Calculated properties

tetragonal WAs [I4₁md, #109] by r2SCAN meta-GGA → D(E) averaged from about 0.2 eV below to about 0.2 eV above EF 0.589 states/eV per atom, average Fermi velocity 4.296 10⁵ m/s
orthorhombic NaYZr₂O₆ [Pmm2, #25] by DFT (PBEsol) → formation enthalpy -3.2 eV atom⁻¹
monoclinic ordered Ge₁.₅Si₁.₅N₄ [Pm, #6], -0.75% biaxial strain in the (001) plane by SCAN → calculated energy gap 3.9 eV
orthorhombic ZnSnN2 [Pna21] by HSE03 → calculated energy gap 1.1 eV
GaAlNP [P3m1], -1% biaxial strain in the (0001) plane by r2SCAN meta-GGA → cell volume per atom 15 Å3/atom
monoclinic Ba₂LaTaO₆ [C2/m, #12], -2% biaxial strain in the (001) plane by RPBE → calculated energy gap 3.6 eV
wurtzite MgTe by r²SCAN+rVV10 → calculated minimum direct energy gap 3.147 eV; vs experimental value: band gap = 3.49 eV (β, wurtzite, direct)
AlSb [F-43m], +1% biaxial strain in the (111) plane by DFT (PBEsol) (remark: without LO-TO splitting) → highest Γ-point phonon frequency 309 cm^-1; vs experimental value: unstrained AlSb (F-43m): highest zone-centre phonon = 319 cm⁻¹ (infrared reststrahlen reflectivity)
C15 ZrMn2 [Fd-3m] by DFT (PBE) → net magnetic moment μ 0.4 μ_B/atom
sinoite (Si₂N₂O), at 16 GPa by DFT (PBEsol) → lowest optical phonon frequency at Γ (imaginary shown as negative) 211.7 cm^-1
Sn2SSe [Pmm2], -1% biaxial strain in the (001) plane by CHGNet 0.3.0 (machine-learned potential) → cell volume per atom 26 Å3/atom
β-Li₃N [P6₃/mmc, #194] by GLLB-SC → calculated energy gap 3.5 eV; vs experimental value: Li3N (P6/mmm): band gap = 2.2 eV (300 K)
orthorhombic TaTi₂VSi₄ [Pmm2, #25] by DFT-LDA → D(E) averaged from about 0.2 eV below to about 0.2 eV above EF 0.597 states/eV per atom
trigonal Al₃P₂As [P3m1, #156], +0.8% biaxial strain in the (0001) plane by SCAN → hole effective mass (harmonic mean over directions) 0.327 m_0, strain energy 1.591 meV per atom, average in-plane stress (tensile positive) 1.518 GPa
ilmenite-type LiAsO3 [R-3] by r2SCAN meta-GGA → lowest optical phonon frequency at Γ (imaginary shown as negative) 204.6 cm^-1, mean clamped-ion dielectric constant 3.339, directionally averaged long-wavelength refractive index 1.827, birefringence (ne − no) -0.203
tetragonal ScGa₂AlN₄ [P4̄2m, #111] by DFT (PBEsol) → D_calc 4.692 g/cm³, average distance from each atom to its closest neighbor 1.942 angstrom, unit-cell edge length a 4.578 angstrom, c 4.515 angstrom, mean bond length between the Sc site and its 4 nearest neighbours 2.052 angstrom
Cs3RbLi2In2I12 [R3m] by DFT (PBEsol) → cell volume per atom 40 Å3/atom
orthorhombic W₂RuFe₃ [Ama2, #40] by MACE-MPA-0 (machine-learned potential) → lowest optical phonon frequency at Γ (imaginary shown as negative) 71.23 cm^-1
cubic Fe₃AlGe [Pm3̄m, #221] by LAK (remark: doubtful: it includes the strain energy of another functional's geometry) → formation enthalpy 1.1 eV atom⁻¹
alpha-Ga2O3 [R-3c] by PET-MAD-S 1.6 (machine-learned potential) → modulus of rigidity (Hill average) 99.50 GPa, Hill Young's modulus EH 259.7 GPa, stiffness matrix element C11 395.9 GPa, stiffness matrix element C12 176.9 GPa, stiffness matrix element C13 125.1 GPa, stiffness matrix element C33 361.6 GPa; vs experimental value: Ga2O3 (R-3c): Young's modulus = 283.4 GPa (film, (0001) face, nanoindentation); Ga2O3 (β, C2/m): shear modulus = 88 GPa (Voigt average from measured single-crystal stiffnesses)
cubic Co₃S₄ [Fd3̄m, #227], +2.25% biaxial strain in the (001) plane by r2SCAN meta-GGA (remark: without LO-TO splitting) → highest Γ-point phonon frequency 399 cm^-1; vs experimental value: Co3S4 (cubic thiospinel, Fd-3m): highest zone-centre phonon = 389 cm⁻¹ (film, Raman spectroscopy)
CoNiSi4 [P4/mmm], -2% biaxial strain in the (001) plane by DFT (PBEsol) → lowest optical phonon frequency at Γ (imaginary shown as negative) 197.3 cm^-1
InBP2 [R3m] by PET-OMAD-S (machine-learned potential) → lowest optical phonon frequency at Γ (imaginary shown as negative) 99.57 cm^-1
tetragonal Pb₃SnRu₂O₉ [P4/mmm, #123], +1.5% biaxial strain in the (110) plane, other dimensions held by DFT (PBEsol) → calculated energy gap 0.0 eV